We ran r²SCAN+rVV10 on InNaS$_{2}$ (I4$_{1}$/amd) and found that its volume is 20.6 Å3/atom. In experiments on InNaS2 (R-3m), the volume is 20.76 Å³/atom (diffraction).